Computed values

HSE06 predicts that monoclinic sodium nickel dioxide (remark: not the ground state) has a largest on-site spin moment of 0.930 μB. In experiments on it, the ordered moment is 1 μB (monoclinic Jahn-Teller distorted layered structure, powder, for Ni, neutron diffraction).
GGA-PBE predicts that manganese thiophosphate (#12) (+0.8% biaxial strain in the (001) plane) has a largest on-site spin moment of 4.098 μB. Experiment gives unstrained MnPS3 (monoclinic layered, antiferromagnetic, C2/m) an ordered moment of 4.43 μB (for Mn, neutron powder diffraction).
vdW-DF-cx gives normal spinel copper(II) gallate (remark: not the ground state) a largest on-site spin moment of 0.545 μB.
PBE+U gives KGeVO4 (Pna21) a largest on-site spin moment of 1.880 μB.
LDA gives spinel MgV2O4 (Fd-3m) (remark: not the ground state) a largest on-site spin moment of 1.582 μB. Experiment gives MgV2O4 (Fd-3m) an ordered moment of 0.47 μB (for V, the component along c, at a low temperature, by neutron diffraction, on a single crystal).
PBE+U gives SrCo2Si2O8 (C2) a largest on-site spin moment of 3.070 μB.
PBE+U gives RbK₂Mn₃F₉ (#194) a largest on-site spin moment of 4.660 μB.
GGA-PBEsol gives 4H-strontium manganese trioxide (#194) (remark: not the ground state) a largest on-site spin moment of 2.637 μB and a total energy with respect to the C2221 structure of 5.40 meV atom⁻¹. In experiments on SrMnO3 (Pm-3m), the ordered moment is 2.6 μB (for Mn, 77 K, neutron diffraction).